| Compound | Space group | System | Functional | Result | experiment |
|---|---|---|---|---|---|
| orthorhombic ScFe<sub>6</sub>Co<sub>6</sub> | Immm, No. 71 | - | r2SCAN | heat of formation -0.11 eV atom⁻¹ | - |
| tetragonal lithium aluminum sulfate | P-4, No. 81 | gap: HSE06, wavelength: 589, thickness: 500 | r2SCAN with independent particles and HSE06's gap | ε<sub>∞</sub> (IPA) 2.17 | - |
| β-manganese monoboride | - | - | r2SCAN | atomic volume 8.3 Å^3/atom | volume = 8.58 Å³/atom (diffraction) |
| tetragonal ThMnCuSi<sub>2</sub> | P4<sub>2</sub>/mmc, No. 131 | - | r2SCAN | ρ<sub>calc</sub> 7.90 g/cm³; ΔE vs. competing phases 10 meV per atom; E<sub>coh</sub> per atom 5.09 eV atom⁻¹; electronic DOS g(E<sub>F</sub>) 0.31 per eV per atom | - |